[CHGNet 0.3.0 (machine-learned potential)] tantalum pentoxide [Pmmn]: mean atomic volume = 14.2 A^3/atom [expt.: Ta2O5 (Pmmm): volume = 12.73 Å³/atom (diffraction)]
[DFT (r2SCAN)] Au2AgInSn4 [Pmn2_1], at 0.5 GPa: mean atomic volume = 24.3 A^3/atom